According to r2SCAN+rVV10, FrAmS2 in R-3m has an avg. Bader charge (Fr) of 0.79 e, an avg. Bader charge (Am) of 1.76 e and an avg. Bader charge (S) of -1.27 e.

At the r2SCAN+U level, Fe$_{2}$(TeO$_{3}$)$_{3}$ in Pnma shows a Fe-site V$_{zz}$ of -2.48 ×10²¹ V/m² and an iron electric field gradient (EFG) asymmetry parameter of 0.14.

According to DFT (r2SCAN), Ti$_{6}$SnN in R$\bar{3}$m has an elastic constant C$_{11}$ of 260 GPa, an elastic constant C$_{12}$ of 93.9 GPa, an elastic constant C$_{13}$ of 85.3 GPa, an elastic constant C$_{33}$ of 227 GPa, an elastic constant C$_{44}$ of 78.0 GPa and an elastic constant C$_{14}$ of 7.3 GPa.

According to r2SCAN+rVV10 shifted to the HSE06 gap, C$_{26}$H$_{34}$Br$_{4}$Ru$_{2}$ in P$\bar{1}$ has a refractive index n (λ → ∞) of 1.84, an ε$_{∞}$ of 3.39, an index of refraction n for 589 nm light of 1.89, a Δn(λ → ∞) of 0.137, a Δn at 589 nm of 0.159 and an Abbe number of 22.

At the DFT (r2SCAN) level, YAg(SeO$_{4}$)$_{2}$ in R$\bar{3}$ shows an average volume per atom of 14.0 Å3/atom.

At the DFT (r2SCAN) level, Pd$_{2}$AuSn$_{2}$ in P3m1 shows a bulk resistivity times mean free path along the axis where the product is largest of 23.2 ×10⁻¹⁶ Ω m².

At the r2SCAN+rVV10 level, C$_{10}$H$_{18}$N$_{2}$S$_{2}$ in C2/c shows a magnitude of the S quadrupole coupling constant of 33.9 MHz and a highest ν$_{NQR}$(S) of 19.0 MHz.

At the DFT (r2SCAN) level, Ba$_{2}$RuH$_{6}$ in Fm$\bar{3}$m shows an avg. Bader charge (Ba) of 1.46 e, an avg. Bader charge (Ru) of 0.13 e and an avg. Bader charge (H) of -0.51 e.

According to DFT (r2SCAN), ZrTaMn4 in R3m has an imaginary dielectric function ε$_{2}$ (interband only) at 0.5 eV of 60, an imaginary dielectric function ε$_{2}$ (interband only) at 0.75 eV of 40, an imaginary dielectric function ε$_{2}$ (interband only) at 1 eV of 34, an imaginary dielectric function ε$_{2}$ (interband only) at 1.25 eV of 31, an imaginary dielectric function ε$_{2}$ (interband only) at 1.5 eV of 27 and an imaginary dielectric function ε$_{2}$ (interband only) at 2 eV of 25.

At the DFT (r2SCAN) level, Ba$_{4}$PdAg$_{2}$ in C2/m shows an elastic constant C$_{44}$ of 14.0 GPa, an elastic constant C$_{55}$ of 11.3 GPa, an elastic constant C$_{66}$ of 11.2 GPa, an elastic constant C$_{15}$ of -1.7 GPa, an elastic constant C$_{25}$ of 0.9 GPa and an elastic constant C$_{35}$ of -1.3 GPa.

At the DFT (r2SCAN) level, NaV$_{2}$AsO$_{8}$ in C2/m shows an electron effective mass of 2.80 mₑ.

At the r2SCAN+rVV10 level, C13H13NO2S in P21 shows a convex hull distance ΔE$_{hull}$ of 223 meV atom⁻¹, a cohesive energy (E$_{coh}$) of 4.92 eV/atom and a density ρ of 1.45 g/cm^3.

At the DFT (r2SCAN) level, La$_{3}$YN$_{4}$ in P2/c shows a B/G ratio of 2.02, a compressional wave velocity of 5.80 km s⁻¹, a transverse speed of sound of 3.17 km s⁻¹, a Debye sound velocity v$_{D}$ of 3.53 km s⁻¹, a Debye temperature θ$_{D}$ of 404 K and a lower limit of lattice thermal conductivity of 1.0 W m-1 K-1.

At the DFT (r2SCAN) level, V$_{5}$WMo$_{2}$ in Pbam shows an avg. Bader charge (V) of 0.53 e, an avg. Bader charge (W) of -1.11 e and an avg. Bader charge (Mo) of -0.76 e.

At the r2SCAN+rVV10 level, La3MgO in Imm2 shows a reflectance at 450 nm of 51 %, a reflectance at 550 nm of 60 %, a reflectance at 633 nm of 62 % and a reflectance at 650 nm of 61 %.

According to r2SCAN + spin-orbit coupling, SrCa$_{2}$Sc$_{6}$O$_{12}$ in P$\bar{3}$ has a magnitude of the valence-band spin splitting of 0.00 meV, a VB spin-splitting coefficient α of 0.00 eV Å, a CB spin splitting of 0.00 meV and a CB spin-splitting coefficient α of 0.00 eV Å.

At the r2SCAN+rVV10 level, SrLaAgTeSe2 in Cmcm shows a first-neighbor distance r(Ag–Se) of 2.64 angstrom, a first-neighbor distance r(Ag–Te) of 2.78 angstrom, a first-neighbor distance r(La–Se) of 3.02 angstrom and a first-neighbor distance r(Sr–Se) of 3.23 angstrom.

According to DFT (r2SCAN), Sr8PdAu2 in C2/m has an avg. Bader charge (Sr) of 0.96 e, an avg. Bader charge (Pd) of -2.63 e and an avg. Bader charge (Au) of -2.52 e.

According to r2SCAN+rVV10 shifted to the HSE06 gap, Tl$_{2}$YBiS$_{4}$ in P2/m has a refractive index at 589 nm in a direction 12° from the a axis of 3.48, a refractive index n$_{b}$ at 589 nm of 3.57 and a refractive index (589 nm, 30° from c) of 3.70.

According to r2SCAN+U, MgTi2O4 in I41/a has a magnitude of the Ti quadrupole coupling constant of 22.6 MHz, a highest ν$_{NQR}$(Ti) of 4.85 MHz, an O-site V$_{zz}$ of 1.10 ×10²¹ V/m², an oxygen electric field gradient (EFG) asymmetry parameter of 0.73, a magnitude of the O quadrupole coupling constant of 0.682 MHz and a highest ν$_{NQR}$(O) of 0.189 MHz.

At the DFT (r2SCAN) level, Y$_{12}$In$_{3}$Al in P4/mmm shows an unscreened plasma frequency of 2.47 eV, a root-mean-square Fermi velocity of 3.14 ×10⁵ m/s, a resistivity–mean free path product (ρλ) of 28.4 ×10⁻¹⁶ Ω m², a smallest intraband plasma frequency of 2.31 eV, a largest principal plasma frequency of 2.54 eV and a best-axis ρλ of 26.6 ×10⁻¹⁶ Ω m².

According to r2SCAN+U+rVV10, CoPaI$_{6}$ in P$\bar{3}$1m has a net magnetization of 0.00 μ_B/atom.

According to DFT (r2SCAN), TiMnAu$_{4}$ in P4/mmm has an average Bader volume per Ti atom of 10.1 Å^3, an average Bader volume per Mn atom of 11.0 Å^3 and an average Bader volume per Au atom of 20.1 Å^3.

According to r2SCAN+rVV10, Rb$_{3}$Sc$_{2}$TiTe$_{6}$ in C2/m has an avg. Bader charge (Rb) of 0.76 e, an avg. Bader charge (Sc) of 1.71 e, an avg. Bader charge (Ti) of 1.49 e and an avg. Bader charge (Te) of -1.20 e.

According to DFT (r2SCAN), Mn$_{7}$B$_{3}$ in P6$_{3}$mc has a 3d-projected electron count per Mn site in the occupied bands of 5.7, a centroid of the occupied Mn 3d PDOS (E$_{F}$ = 0) of -2.62 eV, a 2p-projected electron count per B site in the occupied bands of 2.9 and a centroid of the occupied B 2p PDOS (E$_{F}$ = 0) of -3.84 eV.

At the DFT (r2SCAN) level, Ba$_{8}$Ag$_{2}$Au$_{3}$ in Cmmm shows a first-neighbor distance r(Ba–Au) of 3.39 angstrom and a first-neighbor distance r(Ba–Ag) of 3.47 angstrom.

According to DFT (r2SCAN), Y2CuB2 in Cmmm, orthorhombic has a net magnetization of 0.10 μ_B/atom.

According to DFT (r2SCAN), Li$_{5}$Mg$_{2}$Ag$_{5}$ in C2/m has a first-neighbor distance r(Li–Ag) of 2.75 angstrom, a NN Li–Li separation of 2.78 angstrom and a first-neighbor distance r(Mg–Ag) of 2.81 angstrom.

According to DFT (r2SCAN), SrMgAgIn$_{2}$ in Imm2 has an imaginary dielectric function ε$_{2}$ (interband only) at 0.5 eV of 38, an imaginary dielectric function ε$_{2}$ (interband only) at 0.75 eV of 22, an imaginary dielectric function ε$_{2}$ (interband only) at 1 eV of 13, an imaginary dielectric function ε$_{2}$ (interband only) at 1.25 eV of 13, an imaginary dielectric function ε$_{2}$ (interband only) at 1.5 eV of 18 and an imaginary dielectric function ε$_{2}$ (interband only) at 2 eV of 19.

According to DFT (r2SCAN), YbNi$_{4}$P$_{2}$ in P4$_{2}$/mnm has an average volume per atom of 12.5 Å3/atom. In the lab, it shows a volume of 12.75 Å³/atom (diffraction).

At the r2SCAN+U level, Fr2AgNiF6 in I4/mmm shows an n-type DOS effective mass of 3.8 mₑ, an effective density of states in the conduction band at room temperature of 1.8e+20 per cm³, a CB1–CB2 separation within the CBM spin channel of 4.90 eV, a separation between the spin-up and spin-down conduction band minima of 3.33 eV, an effective mass of a hole (m*$_{h}$) of 1.6 mₑ and a hole density-of-states effective mass of 1.9 mₑ.

According to r2SCAN shifted to the HSE06 gap + spin-orbit coupling, BaMg$_{2}$Bi$_{2}$ in P$\bar{3}$m1 has a refractive index n (λ → ∞) of 3.45, an ε$_{∞}$ of 11.9, an index of refraction n for 589 nm light of 4.05, a Δn(λ → ∞) of 0.056, a Δn at 589 nm of 0.494 and an optical absorption edge at 1 μm⁻¹ (direct transitions only) of 0.83 eV.